DFT results

| Formula | Symmetry | Case | Functional | Remark | Volume [Å³/atom] | experiment |
|---|---|---|---|---|---|---|
| CdZnS2 | R3m | - | GGA-PBE | - | 23.0 | - |
| Ta3Nb3V2N8 | P3m1, no. 156 | uniaxial strain ε = -3% along [11-20] | r2SCAN meta-GGA | - | 10.1 | - |
| In4Al2As5Sb | Cm | -2% biaxial strain in the (100) plane | r2SCAN meta-GGA | - | 26.8 | - |
| Nb7Mo | Pm-3, no. 200 | - | PET-MAD-S 1.6 (machine-learned potential) | - | 18.0 | - |
| Pt3Al7 | Im-3m | -2% biaxial strain in the (110) plane | MEAM (force field) | doubtful: the cells may differ in a second way, such as a distortion that only some of them made, so their differences needn't come from the stated change | 17.8 | - |
| half-Heusler ScPdSb | F-43m | - | CHGNet 0.3.0 (machine-learned potential) | - | 21.8 | - |
| AsGa2AlN4 | P-4m2, no. 115 | 6 GPa | GGA-PBEsol | - | 11.7 | - |
| hexagonal diamond silicon | P6_3/mmc, no. 194 | - | GGA-PBE | - | 20.4 | Si (Fd-3m): volume 20.02 Å³/atom (diffraction) |
| Mg2CdZn3O6 | P3m1 | - | PBEsol+D3 | - | 10.0 | - |
| SrCuPbO4 | I4mm, no. 107 | - | GGA-PBEsol | - | 12.7 | - |
| YAlS3 | P6_3/mmc, no. 194 | 2.5 GPa | r2SCAN meta-GGA | - | 21.3 | - |
| HfMo5CN5 | P3m1, no. 156 | - | r2SCAN+rVV10 | - | 10.3 | - |